With PET-OMAD-S (machine-learned potential), we obtain for the magnesium silicide Mg2Si (Fm-3m) a volume of 21 Å³/atom. Measurements on it find a volume of 21.34 Å³/atom (diffraction). With HSE06, we obtain for the rubidium magnesium phosphide Rb4MgP2 (R-3m) a volume of 41 Å³/atom. With vdW-DF-cx, we obtain for MoV2S6 (R-3) a volume of 17 Å³/atom. Calculations on NaSbSe2 (R-3m) (-1.5% biaxial strain parallel to (11-20)) with PBEsol yield a volume of 25 Å³/atom. With PET-MAD-S 1.6 (machine-learned potential), we obtain for SrO2 (Cmcm) (+2.25% uniaxial strain along [001]) (remark: doubtful: it relaxed to a cell whose proportions differ from the given one's by over 8%) a volume of 17 Å³/atom. In the lab, unstrained SrO2 (I4/mmm) shows a volume of 13.76 Å³/atom (diffraction). Calculations on the lithium silver lead iodide LiAgPb2I6 (R3) with LDA yield a volume of 35 Å³/atom. With HSE12s, we obtain for Tl2LiIrCl6 (I4/m) a volume of 24 Å³/atom. With optB86b-vdW, we obtain for ZrRu3C (Pm-3m) a volume of 14 Å³/atom. With optB86b-vdW, we obtain for intermetallic Ru2RhAl (P2/m) a volume of 14 Å³/atom. With PET-OMat-S (machine-learned potential), we obtain for YAlSi (P-6m2) a volume of 20 Å³/atom. Measurements on YAlSi (Cmcm) find a volume of 19.57 Å³/atom (diffraction). Calculations on Cu3VO3Te (R3m) with HSE06 yield a volume of 18 Å³/atom. With PET-OMat-S+D3(BJ) (machine-learned potential), we obtain for Mg2Cd2Se2TeS (P1) a volume of 28 Å³/atom.